Task: estimate the HSE06 result for calcite CaCO3 (R-3c).
Answer: volume per atom 12.4 Å^3/atom
When it is measured, the volume is 12.23 Å³/atom (298 K, diffraction).